With r²SCAN+rVV10, we obtain for BaCuZnAs2 in I-4m2 a volume of 21.5 Å³ per atom.
Calculations on Na3NbO4 in P63mc with r2SCAN yield a formation energy of -2.39 eV per atom.
With r2SCAN, we obtain for Na2SiOTe2 in P21 a volume of 26.4 Å³ per atom.
Calculations on LiBa2AgTe4 in P-4m2 with r²SCAN, from the optical spectrum yield a plasma energy of the free electrons of 4.27 eV.
As measured, C2H2O4 (P21/c) has a volume of 9.77 Å³/atom (264 K, diffraction). Calculations on beta-oxalic acid (C2H2O4) with r²SCAN+D4 yield a volume of 9.2 Å³ per atom.
Calculations on RaPd2As in P4/nmm with r2SCAN yield a formation energy of -0.74 eV per atom.
With r²SCAN+U, we obtain for LiCoF4 in Cmmm (nonmagnetic calculation) a calculated band gap of 2.88 eV.
Calculations on In2GeSiO6 in P-31c with HSE06 yield a calculated band gap of 3.88 eV.
With r²SCAN+rVV10, we obtain for ZrGeTe3Se in P21/m a density of 5.74 g/cm³, an energy above competing phases of 32 meV/atom and a cohesive energy of 4.05 eV/atom.
In the lab, SnS (Pnma) shows a hole mass of 0.95 m_e (orthorhombic, density-of-states). Calculations on α-tin monosulfide with r2SCAN yield a hole mass in the heaviest direction of 2.18 mₑ, a holes' distance to the next band at their edge of 0.36 eV, an electrons' least distance to the next band, among the states near their edge of 0.64 eV, a holes' least distance to the next band, among the states near their edge of 0.00 eV and a mean electron mass within the layers in r2SCAN of 0.19 mₑ.
Calculations on PdPtBi2 in P-3m1 with r2SCAN yield a density of 13.08 g/cm³, an energy above competing phases of -6 meV/atom, a cohesive energy of 3.88 eV/atom and a states at Fermi level of 0.50 per eV per atom.
With HSE06, we obtain for lanthanum(III) tungstate in C2/c a calculated band gap of 5.35 eV.
With r2SCAN, we obtain for CeCoSi2 in Cmcm a density of 6.38 g/cm³, an energy above competing phases of -20 meV/atom, a cohesive energy of 5.24 eV/atom and a states at Fermi level of 0.80 per eV per atom.
Calculations on NaZnNb3O9 in Cc with r2SCAN yield a volume of 12.2 Å³ per atom.
Calculations on HgCd2 in I4/mmm with r²SCAN+rVV10 yield a share of sunlight that a flat surface absorbs of 19 %, a plasmonic quality −ε1/ε2 at 633 nm of 0.74 and a reflectance at 633 nm of 74 %.
With r²SCAN+rVV10, we obtain for Na2LiAlF6 in Pna21 a static dielectric constant of 6.9.
With r2SCAN, we obtain for CaAu in Cmcm a formation energy of -0.85 eV per atom.
Calculations on Ca2BiO2Br3 in Cmcm with PBE+D3 yield a density of 4.93 g/cm³.
Calculations on ZrTiTe4 in P-3m1 with r²SCAN+rVV10, harmonic yield a lowest optical phonon at Γ (negative if imaginary) by r2SCAN of 26 cm⁻¹, a highest phonon at Γ without the LO shift by r2SCAN of 258 cm⁻¹, a lowest phonon among the waves that double the cell (negative if imaginary) by r2SCAN of 18 cm⁻¹, a frequency of the most imaginary phonon by r2SCAN with dispersion forces (negative, or 0 if there is none) of 0 cm⁻¹, a top of the phonon spectrum by r2SCAN of 259 cm⁻¹ and a mean phonon frequency by r2SCAN of 122 cm⁻¹.
Calculations on HgAlCl4 in P-1 with r²SCAN+D4 yield a density of 3.76 g/cm³ and an energy above competing phases of -5 meV/atom.
With r²SCAN+rVV10, we obtain for monoclinic tantalum ditelluride in C2/m a share of sunlight that a flat surface absorbs of 56 %, a plasmonic quality −ε1/ε2 at 633 nm of 0.00 and a reflectance at 633 nm of 42 %.
With r2SCAN, we obtain for Cs3AgAuI5 in Cc a net magnetic moment of 0.00 μB per atom.
With r²SCAN+rVV10, we obtain for Mg4NF5 in Cmmm a volume of 10.8 Å³ per atom.
With r2SCAN, we obtain for V3Co in Pm-3n a net magnetic moment of 0.00 μB per atom.
Calculations on CaSnSiS4 in Pnma with r2SCAN yield a formation energy of -1.19 eV per atom.
With PBEsol, with the gap widened to HSE06's, we obtain for YHSe in P-6m2 (carriers: holes) an electronic permittivity with the gap widened to HSE06's of 7.9 and a static permittivity with the gap widened to HSE06's of 13.9.
With r2SCAN, we obtain for TaNi4 in I4/m a spin polarisation of the current, negative for the minority spin of 19 %, a lowest plasma frequency of any direction of 2.79 eV, a highest plasma frequency of any direction of 3.27 eV, a resistivity times mean free path of 11.7 10⁻¹⁶ Ω m², a resistivity times mean free path, along the best axis of 8.8 10⁻¹⁶ Ω m² and a resistivity times mean free path, along the worst axis of 13.9 10⁻¹⁶ Ω m².
Calculations on petedunnite (CaZnSi2O6) in C2/c with r²SCAN+rVV10 yield a density of 3.90 g/cm³, an energy above competing phases of -7 meV/atom and a cohesive energy of 5.99 eV/atom.
Calculations on AuGe2SbTe4 in Cmmm with r²SCAN+rVV10 yield a volume of 26.6 Å³ per atom.
Calculations on LiSrH2Br in P4/nmm with PBEsol yield a formation energy of -0.95 eV per atom.
When CsAu (Pm-3m) is measured, the volume is 38.60 Å³/atom (293 K, diffraction). Calculations on cesium auride in Pm-3m with r²SCAN+rVV10 yield a volume of 36.8 Å³ per atom.
Calculations on LiMn2P2 in P-4m2 with r2SCAN yield a volume of 17.9 Å³ per atom.